Calculated properties

[r2SCAN] Ba2ScBiO2Te3 (space group Cm): volume per atom = 29.0 Å3/atom
[r2SCAN] Na3Ag3Zn2NiO6 (space group P31m): heat of formation = -0.94 eV atom⁻¹
[TM] Rb6Bi2SC4O16 (space group Fd-3): density of states within about 0.4 eV of the Fermi energy = 0.192 states/eV per atom
[LDA] Rb2HCl (space group P4/mmm): second-order elastic constant C13 = 4.02 GPa, second-order elastic constant C33 = 44.04 GPa, second-order elastic constant C44 = 4.26 GPa, ν (Hill average) = 0.288, longitudinal acoustic velocity (polycrystalline average) = 3.243 km s⁻¹, S-wave velocity of the polycrystalline material = 1.768 km s⁻¹
[SevenNet-l3i5 (machine-learned potential)] SmOBr (space group R-3m): heat of formation = -2.93 eV atom⁻¹ [measured: SmOBr (P4/nmm): formation enthalpy = -941.3 kJ/mol (with estimated heat capacities, at 298 K, by Knudsen effusion)]
[r²SCAN+rVV10] TaV2Ni6Mg3 (space group Cmmm): heat of formation = -0.10 eV atom⁻¹
[MACE-MPA-0 (machine-learned potential)] ZrNiGe4 (space group P4/mmm), +1% (001) biaxial strain (remark: doubtful: it relaxed to a cell whose proportions differ from the given one's by over 8%): ΔE vs. the undeformed cell = 0.876 meV atom⁻¹, average of the two in-plane principal stresses (tension taken as positive) = 0.770 GPa
[r2SCAN] SnPbGe3Si (space group Cm), Cm configuration, 57% heteroatomic pairs: density = 5.869 g/cm3, ⟨dNN⟩ = 2.527 Å, unit cell dimension a = 7.353 Å, b-axis lattice constant = 12.73 Å, unit cell dimension c = 7.361 Å, β (conventional cell) = 110.1 degrees
[optB88-vdW] PdSe2 (space group P2_1/c), (010) in-plane biaxial strain of -3%, no out-of-plane cell relaxation: ΔE vs. the undeformed cell = 15.48 meV atom⁻¹, average of the two in-plane principal stresses (tension taken as positive) = -3.842 GPa
[r2SCAN] B4As3N (space group P-43m): calculated minimum direct energy gap = 0.812 eV
[SevenNet-0 (machine-learned potential)] MgB2SiN4 (space group I-42m): compression modulus = 274 GPa
[MS2] bcc Cu, at 2 GPa: volume per atom = 11.3 Å3/atom [measured: Cu (Fm-3m) at ambient pressure: volume = 11.81 Å³/atom (diffraction)]
[r2SCAN] Rb4Al5In (space group Imm2), +1% biaxial strain in the (001) plane: longest In–X distance (X = first-shell neighbor) = 2.904 Å, perpendicular strain ε⊥ along the (001) normal = -0.179 %
[r2SCAN] FeNi2Ga (space group P4/mmm) (remark: doubtful): heat of formation = -0.21 eV atom⁻¹
[sX-LDA] NaMoTl2F6 (space group Fm-3m): calculated E_gap = 2.97 eV
[r²SCAN+SOC] Au2CuIn (space group Fm-3m): calculated E_gap = 0.00 eV
[optB88-vdW] BaCa2Zn2CdSn (space group R3m): heat of formation = -0.39 eV atom⁻¹
[Hartree-Fock] TlCrIO6 (space group C2), up-up-down spin configuration (remark: doubtful: the k-mesh, or the interpolation on it, may be too coarse): total energy with respect to the solution started from parallel spins = -3.671 meV per Cr atom
[PBEsol] CaCePd2As2 (space group Pnnm): density = 7.413 g/cm3, ⟨dNN⟩ = 2.671 Å
[LDA] LaFAt2 (space group R3m): calculated minimum direct energy gap = 1.972 eV
[PBEsol+D3(BJ)] CH4N2Se (space group P4/nmm): electron effective mass m* = 0.78 m0
[PBEsol] CsAlSe2 (space group C2/c): heat of formation = -1.17 eV atom⁻¹
[r²SCAN+SOC] Sr2In6Sn (space group P-3m1): calculated E_gap = 0.00 eV
[r2SCAN] ScWB2 (space group Amm2): volume per atom = 11.4 Å3/atom